DFT results

[GGA-PBEsol] Ba2Zn3As2O2 (I4/mmm): average volume per atom = 18.6 Å³ per atom
[DFT-LDA] rhombohedral Hf₂Zr₂SnS₁₀ (R3̄m): N(E) within ~0.4 eV of EF = 0.283 states/eV per atom
[GGA-PBEsol] hexagonal NiSi (P6₃/mmc), started as wurtzite (remark: doubtful: it includes the strain energy of another functional's geometry): E_f = -0.02 eV atom⁻¹; vs measured: NiSi (Pnma): formation enthalpy -20.6 kcal/mol (298 K)
[PET-OMat-S (machine-learned potential)] trigonal Tl₂InBi₃ (P3̄m1): lowest Γ-point phonon frequency excluding acoustic modes (imaginary reported as negative) = 13.90 cm-1
[PBE+D3(BJ)] monoclinic HfS₃ (P2₁/m), +4.5% biaxial strain in the (001) plane: unit-cell parameter a = 5.272 angstrom, b lattice parameter = 3.733 angstrom, c-axis lattice parameter = 8.645 angstrom, density ρ = 5.407 g/cm³, average nearest-neighbor distance = 2.340 angstrom, shortest S nearest-neighbour distance = 2.082 angstrom; vs measured: HfS3 (P21/m): a = 5.092, b = 3.595, c = 8.967 Å (diffraction, on the paper's own axes); unstrained HfS3 (P21/m): density 5.7 g/cm³
[r²SCAN] PbIn₂Te₄, two-dimensional crystal, on the lattice of PbBi2Te4: VBM depth below vacuum = 5.56 eV
[GGA-PBEsol] hexagonal Rb₂VCS (P6̄m2): E_f = 0.28 eV atom⁻¹
[GGA-PBE] orthorhombic Pt₃Cu (Pmmm), at 2.5 GPa (remark: without LO-TO splitting): ω_max(Γ) = 197 cm-1
[DFT-LDA] orthorhombic TaW₆ (Fmmm): N(E) within ~0.2 eV of EF = 0.402 states/eV per atom
[GGA-PBE] Mg2TiSiO6 (R3), +3% uniaxial strain along [0001]: ΔE vs. the undeformed cell = 6.892 meV atom⁻¹, uniaxial stress (tension positive) = 7.516 GPa
[r²SCAN] tetragonal ordered Zr₀.₅Ti₀.₅O₂ (P4/nbm): electron effective mass = 3.24 m_e
[DFT-LDA] Zr4C3N (Pm-3m): E_f = -1.28 eV atom⁻¹
[MACE-MPA-0 (machine-learned potential)] trigonal PbZn₃S₄ (P3m1): elastic constant C11 = 82.35 GPa, elastic constant C12 = 39.56 GPa, elastic constant C13 = 25.87 GPa, elastic constant C33 = 99.69 GPa, elastic constant C44 = -56.77 GPa
[GGA-PBE] V6Ni7Si2 (Fd-3m): unit-cell parameter a = 11.34 angstrom
[HSE06@PBE] orthorhombic CdSSe₄ (Pmn2₁), +1.6% uniaxial strain along [100]: computed VBM–CBM gap = 1.34 eV
[TPSS] monoclinic Al₂CuSn (C2/m), at 0.5 GPa: N(E) within ~0.2 eV of EF = 0.371 states/eV per atom, average Fermi velocity = 10.82 10⁵ m/s
[MACE-MPA-0+D3(BJ) (machine-learned potential)] orthorhombic Ba₂BiTaO₆ (Amm2), started as Cm: energy per atom referenced to the Amm2 structure = 0.00 meV atom⁻¹
[GGA-PBE] InAl3O6 (Cm), on the lattice of GaAl3O6 (remark: doubtful): directionally averaged hole effective mass (harmonic mean) = 0.990 m_e
[r²SCAN] rhombohedral LiAlSn₂O₆ (R3): electron effective mass = 0.33 m_e
[TPSS] monoclinic ordered Hf₀.₂₅Ti₀.₇₅Si (Pm), Pm order with 30% unlike pairs (remark: doubtful: it includes the strain energy of another functional's geometry): relative energy E_rel (reference: P21/m ordering) = -4.161 meV atom⁻¹
[GGA-PBEsol] rhombohedral LaAgO₂ (R3̄m), at 2.5 GPa: relative change in volume ΔV/V0 = -2.309 %
[r²SCAN] tetragonal In₆P₃As₂Sb (P4̄m2): average volume per atom = 28.1 Å³ per atom
[MACE-MPA-0 (machine-learned potential)] orthorhombic Si₂C₃ (Imma) (remark: doubtful: it relaxed to a cell whose proportions differ from the given one's by over 8%): average volume per atom = 9.4 Å³ per atom
[GGA-PBEsol] corundum-type Ga₂O₃, -1.2% uniaxial strain along [11-20] (remark: doubtful): directionally averaged hole effective mass (harmonic mean) = 1.318 m_e